Computed values

1. C4H10Cu2I2N2 (C2/c): HSE06 computed E_g 3.80 eV
2. CrAl2 (Pnma): HSE06 computed E_g 0.00 eV
3. MgZn3Te4 (I-42m): GW (G0W0 from r²SCAN) computed E_g 2.84 eV; vs experiment: MgZn3Te4 (alloy, F-43m): band gap 2.4 eV (UV-vis-NIR transmittance)
4. Rb3CdH5 (I4/mcm): HSE06 computed E_g 4.16 eV
5. CaBiF5 (C2/c): HSE06 computed E_g 5.24 eV
6. Mg2Au4AlSn (R-3m): r2SCAN computed E_g 0.00 eV
7. NbC2H6SeCl5 (Cmc2_1): r²SCAN+rVV10 computed E_g 1.88 eV
8. LuPtP (P-6m2): HSE06 computed E_g 0.00 eV
9. Yb3YS6 (P2_1/m): r2SCAN computed E_g 0.00 eV
10. BaFeN3 (Cmcm): HSE06 computed E_g 1.66 eV
11. Ga2AlSb3 (I-4m2): HSE06 computed E_g 1.18 eV
12. Hg2Tl2Te (R-3m): HSE06 computed E_g 0.00 eV
13. Cs2CdSnCl6 (Fm-3m): HSE06 computed E_g 2.59 eV
14. HfRuIrGa (F-43m): HSE06 computed E_g 0.15 eV
15. CsMnMo2O8 (C2/m): HSE06 computed E_g 3.15 eV
16. CaPaF6 (Fm-3m): HSE06 computed E_g 3.54 eV
17. FrFeMo2O8 (P-3): HSE06 computed E_g 3.94 eV
18. Cs2Pm2US6 (C2/m): r²SCAN+rVV10 (remark: 4f levels left out) computed E_g 0.94 eV
19. Hf4PdAu (P4/mmm): r2SCAN computed E_g 0.00 eV
20. RbCaGeBr5 (C2/c): HSE06 computed E_g 4.04 eV
21. TmPdAs (Pnma): HSE06 (remark: 4f levels left out) computed E_g 0.00 eV
22. Li3Mg2SbO6 (C2/m): HSE06 computed E_g 5.70 eV
23. C6H15N3O7 (C2/c): HSE06 computed E_g 5.66 eV
24. K7BaY2B15O30 (R32): HSE06 computed E_g 6.18 eV
25. C9H12N2O4 (Cc): r²SCAN+rVV10 computed E_g 4.86 eV
26. vanadium disulfide (VS2) (P-6m2): r²SCAN+rVV10 computed E_g 0.31 eV
27. NaPbClF2 (Cmcm): HSE06 computed E_g 5.31 eV
28. Ta4WSe10 (Cm): HSE06 computed E_g 0.00 eV
29. AuSbTe (P3m1): HSE06 computed E_g 0.00 eV
30. YIrCuSi2 (I-4m2): r2SCAN computed E_g 0.00 eV
31. Ag2MgF8 (P2_1/c): HSE06 computed E_g 3.19 eV
32. Cs4GeSe4 (P4_2/nmc): r²SCAN+rVV10 computed E_g 2.36 eV